| Compound | Symmetry | System | measured | Method | Volume [Å³/atom] |
|---|---|---|---|---|---|
| YAu2Ge2 | No. 139 | at a pressure of 9 GPa | - | TM | 18.0 |
| stannite CuMn2InSe4 | - | - | - | DFT-HSE06 | 25.3 |
| MoCu6Zn | No. 123 | - | - | DFT-PBEsol | 12.2 |
| Ga4SbAsBi2 | No. 82 | - | - | DFT-PBEsol | 28.4 |
| Au2HgGeS2Te2 | No. 5 | - | - | DFT-PBEsol | 27.3 |
| CsK2Rb2F5 | C2/m | - | - | PET-MAD-S 1.6+D3(BJ) (machine-learned potential) | 21.4 |
| Ag2Au2TeSe | No. 35 | - | - | rVV10 | 26.6 |
| In2Ga3P2As3 | No. 160 | - | - | DFT-PBEsol | 23.8 |
| K3Ag3Sb2 | No. 166 | - | - | DFT-r2SCAN | 31.1 |
| RhIn2 | P4/mmm | - | - | MS1 | 21.0 |
| Ga2TaNbO8 | P2 | - | - | DFT-PBEsol | 10.6 |
| dilanthanum triselenide (La2Se3) | No. 167 | - | - | rMS-RPBEl | 34.1 |
| Mg3ZnZr4Bi4 | No. 107 | - | - | DFT-HSE06 | 23.9 |
| Ca2PN3 | No. 36 | - | - | DFT-PBEsol | 13.6 |
| In4AsPSb2 | No. 82 | - | - | Hartree-Fock | 31.9 |
| Zn4AsPN6 | No. 8 | (010) biaxial strain, ε = +2% | - | PET-OMAD-S (machine-learned potential) | 11.3 |
| tantalum(IV) selenide (TaSe2) | No. 194 | - | volume = 21.58 Å³/atom (diffraction) | DFT-PBEsol | 23.9 |
| Zr2S2SeTe | No. 156 | (0001) biaxial strain, ε = +1% | - | r2SCAN+D3(BJ) | 25.7 |
| MoSi2-type Ti2Pd | No. 139 | - | volume = 16.00 Å³/atom (diffraction) | PET-OMAD-S (machine-learned potential) | 15.5 |
| Mg5CdTeS2Se3 | No. 25 | - | - | DFT-PBEsol | 20.6 |
| InAlP2 | No. 156 | (0001) biaxial strain, ε = +3% | - | N12 | 23.2 |
| YCuAg | No. 12 | - | - | DFT-r2SCAN | 19.6 |
| InB3AsPSb2 | No. 1 | - | - | DFT-HSE06 | 18.2 |
| L10 TaIr | - | - | TaIr (Pmma): volume = 15.47 Å³/atom (diffraction) | AM05 | 15.5 |